Computed values

1. PdNi2 in C2/c: GGA-PBEsol DOS within ~0.2 eV of EF 1.606 states/eV per atom, electron spin polarization in an energy window around EF -80.66 %, largest local magnetic moment (spin contribution) 0.781 μB
2. VFe in Pm-3m, -0.5% biaxial strain in the (001) plane: GGA-PBEsol average volume per atom 11.4 A^3/atom; vs measured: unstrained VFe (Pm-3m): volume 12.32 Å³/atom (diffraction)
3. manganese nickel zinc germanide Mn₂Ni₄ZnGe in C2/m, +1.2% strain applied along the [001] axis: LDA net spin moment 1.02 μ_B/atom
4. GaAlN2 in R-3m: GGA-PBE computed minimum vertical band gap 2.613 eV
5. Na₄CaTe₂Cl₂ in I4/mmm: GGA-PBE formation energy from the elements -1.37 eV atom⁻¹
6. intermetallic Ru₄CoNiAl₆ in Cmmm, biaxial ε∥ = +2%, (001) plane: r²SCAN net spin moment 0.05 μ_B/atom
7. Hf2N in P42/mnm, +2% uniaxial strain along [001]: GGA-PBE a-axis lattice constant 5.320 Å, c-axis length 3.319 Å, density ρ 13.11 g/cm³, average nearest-neighbor distance 2.221 Å, minimum distance from N to its nearest neighbors 2.221 Å, maximum first-shell bond length around nitrogen 2.265 Å
8. GeBi₃SbTe₇ in P3m1: rVV10 lowest optical-branch frequency at the BZ center (negative for an imaginary mode) 12.41 1/cm